First-principles data

CuBiO2 in Immm
functional: HSE06
calculated bandgap: 1.65 eV

aluminium monoxycarbide (Al2CO) in R3m
functional: PBE+D4
calculated bandgap: 0.00 eV

Ga2Al3As4Bi in R3m
functional: PBE+D3(BJ)
calculated bandgap: 0.00 eV

cesium hexafluorotitanate(IV) (Cs2TiF6) in P-3m1, keeping the Tl2TiF6 lattice
functional: HSEsol
calculated bandgap: 6.95 eV

WTeSe, sheet
functional: HSE06
calculated bandgap: 1.93 eV

Au5HCl4 in I4/mmm, under an applied pressure of 1.5 GPa
functional: r²SCAN+D3(BJ)
calculated bandgap: 0.25 eV

WPtS2Se2 in P-3m1
functional: MS2
calculated bandgap: 0.00 eV

1T-GeSe2 in P-3m1, on the lattice of SnSe2
functional: HSE06
calculated bandgap: 0.00 eV
experiment: unstrained GeSe2 (amorphous): optical gap = 2.2 eV (optical absorption)

lithium metatantalate (LiTaO3) in Cmcm
functional: HSE06@PBE
calculated bandgap: 5.57 eV
experiment: LiTaO3 (R3c): band gap = 4.5 eV (UV absorption edge)

disodium peroxide (NaO) in P-62m
functional: HSE06@PBE
calculated bandgap: 3.97 eV

hafnium(IV) silicate (HfSiO4) in R-3m
functional: HSE06@PBE
calculated bandgap: 6.36 eV
experiment: HfSiO4 (amorphous): band gap = 6.0 eV

CoNiSnSi in P4mm, ε_biax = -1.5% in the (001) plane, all other strains zero
functional: AM05
calculated bandgap: 0.00 eV

Mo4S7Se in Pm
functional: LDA (VWN)
calculated bandgap: 0.66 eV

Li2ZrTeO6 in R3, (0001) biaxial strain, ε = +0.8%
functional: PBE0
calculated bandgap: 5.27 eV
experiment: unstrained Li2ZrTeO6 (R3): band gap = 4.06 eV

InScAl2O6 in I-42m, on the lattice of YScAl2O6
functional: RPBE
calculated bandgap: 1.53 eV

Zn2SnSiO6 in R3, (11-20) biaxial strain, ε = +1%
functional: HSE06@PBE
calculated bandgap: 3.88 eV

SnCSi2O8 in P3m1, under an applied pressure of 1.5 GPa
functional: PBEsol
calculated bandgap: 2.79 eV

SiO2 in P6222, +1.5% uniaxial strain along [1-100]
functional: HSE06@PBE
calculated bandgap: 7.42 eV
experiment: unstrained SiO2 (quartz, P3121): band gap = 9.0 eV (approximate)

GeBiSbTe4, nanosheet
functional: PBEsol
calculated bandgap: 0.38 eV

Si6C5Ge in Cm, -0.8% uniaxial strain along [001]
functional: PBEsol
calculated bandgap: 0.00 eV

dipotassium trisulfide (K2S3) in Cmc21, (001) biaxial strain, ε = +3%
functional: WC
calculated bandgap: 1.16 eV

Cs2AuInCl6 in Pmn21, keeping the Cs2AuInBr6 lattice
functional: HSE06@PBE
calculated bandgap: 2.16 eV

nickel digermanide (NiGe2) in Cmce, (001) biaxial strain, ε = +1%
functional: PBEsol
calculated bandgap: 0.00 eV

YAl3In2N6 in P3m1, keeping the YAl3Ga2N6 lattice
functional: HSE06
calculated bandgap: 2.06 eV

SnCdSeTe in R3m
functional: HSE06@PBE
remark: doubtful: the step to a band edge, which was taken from another method's bands, may not hold here
calculated bandgap: 0.50 eV

NaBiZr2O6 in P4/mmm
functional: optB88-vdW
calculated bandgap: 1.82 eV

MgZnO2 in Pmma, (100) biaxial strain, ε = +2%
functional: HSE06@PBE
calculated bandgap: 3.10 eV
experiment: Mg0.5Zn0.5O (alloy): band gap = 4.5 eV (film)

thortveitite-type magnesium diarsenate in C2/m
functional: HSE06@PBE
calculated bandgap: 5.15 eV

TaNbP2 in Imm2, -0.5% uniaxial strain along [010]
functional: PBEsol
calculated bandgap: 0.00 eV

KNaO in F-43m, under an applied pressure of 15 GPa
functional: GW (G0W0@PBE)
calculated bandgap: 4.24 eV

Pb2Zn2Se2TeS in P3m1
functional: r²SCANh
calculated bandgap: 1.18 eV

Au3Cd in Pm-3m, under an applied pressure of 12 GPa
functional: AM05
calculated bandgap: 0.00 eV